| Compound | Symmetry | System | Method | Result | experiment |
|---|---|---|---|---|---|
| trigonal YLi3B2N4 | P-3m1 | - | an estimate of Ce³⁺'s light (PBEsol ΔSCF and a learned potential's force constants) | estimated Stokes shift of Ce³⁺ 0.22 eV; estimated width of each of Ce³⁺'s two emission bands at 300 K 213 meV | - |
| Th3Co11B4 | P6/mmm | - | DFT-r2SCAN | density 10.48 g/cm³; cohesive energy 5.53 eV/atom | - |
| trigonal AgLa2PO2 | P3m1 | - | DFT-r2SCAN | electronic permittivity by r2SCAN 9.17 | - |
| orthorhombic magnesium heptaboride | Imma | - | r²SCAN+rVV10 | energy of formation -0.16 eV/atom | - |
| MgV2O6 | P-3 | - | DFT-r2SCAN | energy of formation -2.65 eV/atom | MgV2O6 (C2/m): formation enthalpy = -526.19 kcal/mol (298 K) |
| triclinic Mo4Cu2O13 | P-1 | - | DFT-HSE06 | calculated band gap 1.85 eV | - |
| Cs2AsP2 | Fmmm | - | the study of doping limits (r²SCAN+rVV10, against HSE06's band edges) | p-type doping limit above the valence-band top -0.55 eV; n-type doping limit below the conduction-band bottom -0.42 eV | - |
| Ba3CoO5 | P4/ncc | - | r²SCAN+rVV10 | largest atomic moment 2.92 μB; magnetisation 0.00 T; lead of parallel spins over the best other order -2 meV per magnetic atom | - |
| ZrNb3In10 | Amm2 | - | DFT-r2SCAN | energy of formation -0.19 eV/atom | - |
| hexagonal Pt3Sb | P63/mmc | - | a learned potential, on a structure that the potential relaxed and DFT didn't | volume by a learned potential, on a structure that it relaxed and DFT didn't 16.27 Å³ per atom; formation energy by a learned potential, on a structure that it relaxed and DFT didn't -0.143 eV per atom; energy above rivals by a learned potential, on a structure that it relaxed and DFT didn't 88 meV per atom | - |
| triclinic Ti12Zr4K2Cs6O35Te | P1 | - | DFT-r2SCAN | net moment 0.00 μB/atom | - |
| triclinic HfCa4N4 | P-1 | - | DFT-HSE06 | calculated band gap 2.15 eV | - |
| Pa2Ni9P | Immm | compare: mixture | DFT (LDA) | calculated band gap in LDA 0.00 eV | - |
| (001) tetragonal YTbSb2 surface | P4/mmm | - | DFT-r2SCAN | surface energy 0.61 J/m2 | - |
| tetragonal ZnCdSi2As4 | I-4 | - | DFT-HSE06 | calculated least direct gap 1.70 eV; calculated band gap with spin-orbit coupling 1.62 eV | - |
| Y2(CN2)3 | C2/m | - | a fit to the RPA's screening (on r²SCAN's bands) | inverse range of the screening 1.38 Å⁻¹ | - |
| tetragonal Co3Fe3B2Sb | P42/mcm | - | DFT-PBEsol | energy of formation -0.16 eV/atom | - |
| (10-12) hexagonal Zr5Ge3O surface | P63/mcm | - | DFT-PBEsol | work function 3.83 eV | - |
| ThTaMoO6 | Pna21 | - | r²SCAN+U+rVV10 | bulk modulus 195 GPa | - |
| Pt4CuAl | Cm | - | DFT (LDA) | bulk modulus 260 GPa | - |
| (211) cubic PtNi surface | Fd-3m | - | DFT-r2SCAN | surface energy 2.02 J/m2 | - |
| tetragonal Ga2Zn5Mg6Sb2O18F2 | I-4 | - | DFT-r2SCAN | energy of formation -2.27 eV/atom | - |
| Cu2BeSiTe4 | I-4 | - | r²SCAN+rVV10 | density 5.67 g/cm³; energy above competing phases 6 meV/atom; cohesive energy 3.57 eV/atom | - |
| rhombohedral Sn3V4Ta3C5 | R3m | compare: mixture | PBEsol against the same mixture relaxed again | energy in PBEsol above the mixture of its competing phases 72 meV per atom | - |